SnGeSi10 [Pm] was studied in GFN1-xTB (tight binding), where its arithmetic mean of the Voigt and Reuss shear moduli equals 41.08 GPa, its E_Hill equals 105.6 GPa, its highest Γ-point phonon frequency of the simulation cell equals 469.2 cm-1, its excess enthalpy over a mechanical mixture of P21/m GeSi5 and P21/m SnSi5 equals -7.647 meV per atom, its Voigt-Reuss-Hill Poisson ratio ν_VRH equals 0.286 and its calculated Vickers hardness (empirical relation) equals 6.203 GPa. Within DFT-r2SCAN, a (11-20) slab of HfTiCN [R3m] (9.4 Å thick) is found to have a surface energy γ of 3.4 J m⁻². Within DFT-PBEsol, AlGa2In2N5 [Imm2] is found to have a unit cell dimension a of 3.282 Å, a b of 16.45 Å and a unit cell dimension c of 4.686 Å. An Al atom occupying a Si lattice site (site 1 of 4) in PtTi2ZrSi4 [Pm] (1 of 16 replaced) was studied in DFT-PBEsol, where its energy of substitution equals 0.2 eV. Within PBE+D3(BJ), a Pb atom occupying a Ga lattice site in GaS [R-3m] (1 of 14 replaced) is found to have a unit cell dimension a of 3.665 Å and an average nearest-neighbor distance at the 4-coordinate dopant site of 2.719 Å. A (11-20) slab of CdPb3S4 [R-3m] (10.2 Å thick) was studied in DFT-PBEsol, where its VBM depth below vacuum equals 4.7 eV. The (100) surface of Cu3Sn [Pmmn] (6.5 Å film) was studied in DFT-PBE, where its work function Φ equals 4.5 eV. A neutral O interstitial in Zn4MgO5 [Cm] (pure-element reservoirs, 30-atom supercell) was studied in DFT-PBE, where its formation energy E_f equals 1.7 eV. The (0001) surface of SnO2 [P3221] (10.6 Å film) was studied in SCAN (remark: doubtful: it includes the strain energy of another functional's geometry), where its surface energy γ equals 0.5 J m⁻². A neutral Ru-on-Co antisite in Y2Ru3Co [R-3m] (24-atom cell, from the pure elements) was studied in DFT-PBEsol, where its formation energy E_f equals 0.0 eV. Within DFT-PBE, PtNiGe2 [P21/m] is found to have an electronic density of states near the Fermi level (within about 0.2 eV) of 0.366 states/eV per atom. Within DFT-PBE, a (1 1 0) slab of AuCoFe2 [Pmmm] (8.7 Å thick) is found to have a surface energy γ of 1.5 J m⁻². Within HSE06@PBE, a two-dimensional structure of 1T-GeI2 (1-layer) is found to have a calculated lowest direct band-gap energy E_dir of 3.275 eV. Experiment gives bulk GeI2 (P-3m1) a band gap of 2.59 eV (optical measurement). Within DFT-PBEsol, Al3GaSb3As [R3m] (remark: doubtful: the gap is so narrow that the bands may be inverted) is found to have an orientationally averaged effective hole mass (harmonic average) of 0.134 m_e. A (11-20) slab of CoPdO2 delafossite (5.7 Å thick) was studied in DFT-PBE, where its nearest-neighbor distance averaged over all atoms equals 1.890 Å, its slab thickness between the outermost nuclei equals 4.257 Å and its shortest interatomic distance equals 1.843 Å. Within r²SCAN+D4, a neutral Mg vacancy (site 2 of 4) in CdZnMg4O6 [Pm] (24 atoms/cell) is found to have a total spin moment m_s of the cell of 2 Bohr magnetons and a largest atomic spin magnetic moment of 0.359 Bohr magnetons. Within PBE+rVV10L, the (010) surface of HfZrO4 [Pc] (10.1 Å film) is found to have an electron affinity (EA) of 3.7 eV. Within DFT-PBEsol, CuAgS [Cmcm] is found to have a volume per atom of 18 A^3/atom. In experiments on it, the volume is 18.00 Å³/atom (diffraction). Within MACE-MPA-0 (machine-learned potential), a neutral Se vacancy (site 6 of 7) in Pt3TiSSe7 [Pm] (pure-element reservoirs, 24-atom supercell) (remark: doubtful: it includes the strain energy of another functional's geometry) is found to have a formation energy E_f of 1.4 eV. Within DFT-PBEsol, monoclinic Li2SO4 is found to have a calculated bandgap energy of 6.1 eV. BaI2 [P31m] was studied in DFT-PBE, where its unit cell dimension a equals 9.255 Å and its unit cell dimension c equals 5.266 Å. A (11-20) slab of Nb2CN [P3m1] (4.9 Å thick) was studied in DFT-PBEsol, where its surface energy γ equals 1.6 J m⁻². Within DFT-HSE06, a Sb atom occupying a Sn lattice site in a sheet of Sn2TiS6 (1 of 6 replaced) is found to have a calculated largest E_g near the Fermi energy of 0.540 eV, a calculated occupied-unoccupied gap of 0.362 eV, a total spin moment m_s of the cell of 1 Bohr magnetons and a largest atomic spin magnetic moment of 0.175 Bohr magnetons. A (0 1 0) slab of Co4SiGe3 [Cm] (7.3 Å thick) was studied in DFT-PBE, where its work function Φ equals 4.6 eV.